DFT results

Measurements on InTe (I4/mcm) find a band gap of 0.22 eV (polycrystal, optical absorption). With WC, we obtain for InTe (space group #12) (remark: doubtful: the gap is so narrow that the bands may be crossed or inverted) a computed Eg^dir of 0.168 eV.

Calculations on NiNbMo2 (space group Fm-3m) (on the lattice of TiNbMo2) with PBE (remark: doubtful) yield a ⟨vF⟩ of 2.003 10⁵ m/s.

In the lab, Mo3Si (Pm-3n) shows a volume of 14.64 Å³/atom (diffraction). Calculations on A15 Mo3Si (space group #223) with LDA yield a cell volume per atom of 14.2 Å^3/atom.

With PBE0, we obtain for HfZrO4 (space group P4/mmm) a computed Eg^dir of 5.771 eV.

In experiments on Ni0.75Au0.25 (alloy, Fm-3m), the saturation moment per atom is 0.32 μB (quenched solid solution, from saturation magnetisation extrapolated to 0 K). With PBE, we obtain for L12 AuNi3 a net spin moment of 0.40 μB/atom.

With SevenNet-l3i5 (machine-learned potential), we obtain for PbTiO2Se (space group #99) a softest optical mode frequency at q = 0 (negative if unstable) of 23.26 cm^-1.

With optB88-vdW, we obtain for PtPdGeSi (space group P21/m) a cell volume per atom of 16.4 Å^3/atom.

In the lab, C (Fd-3m) shows a smallest direct gap of 7.3 eV (ultraviolet reflectance with Kramers-Kronig analysis). Calculations on BC8 C with B3LYP yield a computed Eg^dir of 4.321 eV.

With PBE, we obtain for PbGeI4 (space group #12) a volumetric mass density of 5.551 g/cc, an average nearest-neighbour interatomic distance of 3.154 angstrom, an a-axis lattice constant of 9.286 angstrom, a b-axis length of 5.979 angstrom, a c of 9.314 angstrom and a β (conventional cell) of 114.4 °.

With r2SCAN, we obtain for PbCl2 (space group Fm-3m) (+3% uniaxial strain along [110], other dimensions held) an E_strain of 3.991 meV atom⁻¹ and a tension-positive uniaxial stress of 1.640 GPa.

With PBEsol, we obtain for ordered CdS0.5Se0.5 (space group #156) a computed Eg^dir of 0.503 eV.

Calculations on Sb4S4BrI3 (space group Pm) (-0.5% uniaxial strain along [001]) with PBE+D3(BJ) yield a distance from S to its farthest first-shell neighbor of 2.688 angstrom and a mean transverse strain ε_trans of 0.114 %.

With EAM (force field), we obtain for B2 CoFe (space group Pm-3m) (-1% biaxial strain in the (001) plane) an E_strain of 0.918 meV atom⁻¹ and an average in-plane stress (σxx + σyy)/2 (tensile > 0) of -1.274 GPa.

Calculations on CdSnMoO6 (space group #149) with vdW-DF-C09 yield a heat of formation of -1.83 eV atom⁻¹.

Calculations on Nb6PtAu (space group #200) (-1.6% (001) biaxial strain) with r2SCAN yield a volumetric mass density of 11.53 g/cc, an average nearest-neighbour interatomic distance of 2.614 angstrom, a d_min(Pt–first shell) of 2.848 angstrom, a distance from Pt to its farthest first-shell neighbor of 2.904 angstrom and an εzz (z normal to the (001) plane) of 0.950 %.

Experimentally, Al (Fm-3m) has a shear modulus of 26.2 GPa (high purity, annealed), a Young's modulus of 70 GPa (bulk), a Poisson's ratio of 0.345 (293 K, isotropic aggregate) and a longitudinal speed of sound of 6.26 km/s (293 K, isotropic solid). With PBE, we obtain for face-centered cubic Al a density of states N(E) averaged over approximately EF ± 0.2 eV of 0.388 states/eV per atom, a polycrystalline shear modulus in the Voigt-Reuss-Hill approximation of 35.95 GPa, an aggregate Young's modulus Y (VRH) of 94.04 GPa, a relative energy vs. the P63/mmc polymorph of -15.75 meV atom⁻¹, a Hill-averaged Poisson ratio of 0.308 and a speed of sound (longitudinal, polycrystalline) of 6.860 km/s.

Experiment gives SrSi (Cmcm) a density of 3.47 g/cm³ (CrB type (CaSi isotype), single crystal, X-ray density) and a = 4.83, b = 11.33, c = 4.04 Å (diffraction, on the paper's own axes). Calculations on CrB-type SrSi (space group Cmcm) with r2SCAN yield a volumetric mass density of 3.469 g/cc, an average nearest-neighbour interatomic distance of 2.875 angstrom, an a-axis lattice constant of 4.829 angstrom, a b-axis length of 11.32 angstrom, a c of 4.054 angstrom and a ⟨d⟩ from the Si site to its 9 NNs of 3.117 angstrom.

With PBE, we obtain for YAl2N3 (space group #164) a bulk modulus K of 200 GPa.

Calculations on a 2D sheet of V2O5 with HSEsol yield a computed Eg^dir of 3.162 eV.

With r2SCAN+D3(BJ)-ATM, we obtain for BaAl2ZrO6 (space group #155) a cell volume per atom of 10.8 Å^3/atom.

Calculations on a 2D sheet of LaTe3 with PBE yield an average nearest-neighbour interatomic distance of 3.200 angstrom, a vertical distance between the top and bottom atoms of 9.570 angstrom, an a-axis lattice constant of 4.430 angstrom and a ⟨d⟩ from the La site to its 9 NNs of 3.356 angstrom.

With PBEsol+U+D3(BJ), we obtain for Tl3Cu5O4 (space group C2) (remark: doubtful) an electron band mass of 1.22 m_e.

In the lab, PbSe (Fm-3m) shows a hole mass of 0.34 m_e (300 K). Calculations on rock-salt PbSe (space group Fm-3m) with r2SCAN yield a hole effective mass mh* harmonically averaged over directions of 0.129 m_e.

With PBE, we obtain for MnNbS4 (space group #38) (+2.4% (100) biaxial strain) a maximum local spin moment of 2.985 μB.

In experiments on CsLiMoO4 (F-43m), the highest zone-centre phonon is 925 cm⁻¹ (single crystal, stimulated Raman scattering). With AM05, we obtain for CsLiMoO4 (space group F-43m) (remark: without LO-TO splitting) a highest-frequency Γ mode without LO–TO splitting of 953 cm^-1.

In the lab, HgPtF6 (LiSbF6 type, R-3) shows a density of 7.55 g/cm³ (powder). Calculations on HgPtF6 (space group R-3m) with PBEsol (remark: doubtful) yield a volumetric mass density of 6.933 g/cc, an a-axis lattice constant of 8.122 angstrom and a ⟨d⟩ from the Hg site to its 12 NNs of 2.819 angstrom.

Calculations on Al2NP (space group #115) with revPBE yield a softest optical mode frequency at q = 0 (negative if unstable) of 207.6 cm^-1.

With r2SCAN, we obtain for SrBiO2I (space group #63) a computed band gap of 3.28 eV.

With PBE+D3(BJ), we obtain for HfTaSe4 (space group #12) (-2% (001) biaxial strain) a cell volume per atom of 21.8 Å^3/atom.

Calculations on Ir (space group #229) with PBE yield a density of states N(E) averaged over approximately EF ± 0.2 eV of 1.593 states/eV per atom, a ⟨vF⟩ of 4.202 10⁵ m/s, a spin polarization ratio near the Fermi energy of -20.99 %, a maximum local spin moment of 0.582 μB and an energy relative to fcc of 624.3 meV atom⁻¹.

In the lab, unstrained LaGaO3 (Pnma) shows a band gap of 4.4 eV. With HSE06, we obtain for LaGaO3 (space group #74) (+1.5% [001] uniaxial strain, lateral dimensions fixed) a computed Eg^dir of 4.808 eV.

Calculations on ordered InAs0.5Sb0.5 (space group #115) with PBE yield a cell volume per atom of 33.0 Å^3/atom.